DFT results

rhombohedral NaAsSe2 (R-3m) by r2SCAN → mean atomic volume 23.0 Å³ per atom; vs experiment: NaAsSe2 (Pc): volume 25.47 Å³/atom (100 K, diffraction)
trigonal silver fulminate (AgNCO) by PBEsol → mean atomic volume 16.7 Å³ per atom; vs experiment: volume 16.27 Å³/atom (diffraction)
trigonal Y2O2Te (P-3m1) by r2SCAN-L → mean atomic volume 18.9 Å³ per atom
tetragonal ordered ZnS0.8Te0.2 (I-4) by Stillinger-Weber (force field) → mean atomic volume 21.6 Å³ per atom